How well do first-principles methods describe Mn2(SO4)(OH)2 (C2/c)?

### Volume
| source | value | notes |
|---|---|---|
| r²SCAN+U+rVV10 | 10.52 Å³/atom | calculated |
| r²SCAN+U | 10.65 Å³/atom | calculated |
| measured | 10.66 Å³/atom | diffraction |